Calculated properties

Compound & Symmetry & System & measured & Theory & Remark & Result \\
\hline
Zr3Nb3CN5 & Cm & - & - & GGA-PBEsol & - & formation energy from the elements -1.45 eV/atom \\
Al$_7$Cu & R$\bar{3}$m, No. 166 & - & - & PET-OMat-S (machine-learned potential) & - & volume 15.7 Å³ per atom \\
TaTi$_7$SiC$_3$ & Cm, No. 8 & under +4.5% shear between [001] and [010] & - & GGA-PBE & - & calculated E$_g$ 0.00 eV \\
NiCoI$_4$ & C2/m, No. 12 & +1% (100) biaxial strain & - & rev-vdW-DF2 & - & total magnetic moment per atom 0.47 μB per atom \\
Ni$_4$Mn & R$\bar{3}$m, No. 166 & - & Ni4Mn (alloy, Fm-3m): Young's modulus 191 GPa (nanoindentation) & MEAM (force field) & - & Voigt–Reuss–Hill shear modulus 77.78 GPa; isotropic Young's modulus in the Voigt–Reuss–Hill (VRH) scheme 203.0 GPa; elastic stiffness constant C$_{11}$ 305.5 GPa; elastic stiffness constant C$_{12}$ 124.9 GPa; elastic stiffness constant C$_{13}$ 101.7 GPa; elastic stiffness constant C$_{33}$ 296.1 GPa \\
Li2NbBiO6 & R3 & - & - & GGA-PBEsol & - & formation energy from the elements -1.92 eV/atom \\
AgNaSe & P4/nmm, No. 129 & +1.5% (001) biaxial strain & - & MACE-MPA-0 (machine-learned potential) & without LO-TO splitting & highest optical phonon frequency at Γ 163 cm^-1 \\
ζ′-GaAg$_2$ & - & +1% (0001) biaxial strain & - & GGA-PBEsol & - & calculated E$_g$ 0.00 eV \\
CoRuSi2 & P4mm & at 3 GPa & - & GGA-PBE & - & relative volume variation -1.465 % \\
tetragonal Cu$_2$CdPbO$_4$ & #99 & - & - & r2SCAN+rVV10 & - & density of states within about 0.2 eV of the Fermi energy 0.274 states/eV per atom; spin polarisation in the vicinity of the Fermi level -14.53 % \\
FePO$_3$ & R3m, No. 160 & -1% (0001) biaxial strain & - & GGA-PBEsol & - & unit-cell edge length a 5.380 Å; unit cell dimension c 7.435 Å; mass density 3.604 g/cc; mean nearest-neighbour (NN) spacing 1.702 Å; shortest center-to-vertex distance in the Fe coordination polyhedron 1.891 Å; distance from Fe to its farthest first-shell neighbor 1.891 Å \\
Sn$_2$GeSi & P$\bar{4}$m2, No. 115 & -0.5% (001) biaxial strain & - & r2SCAN+rVV10 & - & strain-induced change in total energy 0.463 meV per atom; average in-plane normal stress (+ tensile, − compressive) -0.533 GPa \\